Crystal	Symmetry	Functional	Mean atomic volume [Å³/atom]	lab value
Lu2AsBi	#166	MACE-MPA-0 (machine-learned potential)	26.3	-
SrPb2SiCl2	#12	HISS	32.5	-
NiAs-type SnCu	-	BEEF-vdW	19.9	volume 19.33 Å³/atom (diffraction)
TiCrRu2Ir4	#123	r2SCAN	13.8	-
BaGa5	P6/mmm	r2SCAN	22.4	-
AlB2-type CrB2	#191	LAK	8.1	volume 7.82 Å³/atom (diffraction)
ZrNbRe2	#123	HSEsol	16.5	-
InAl2NSb2	#8	HSE03	23.1	-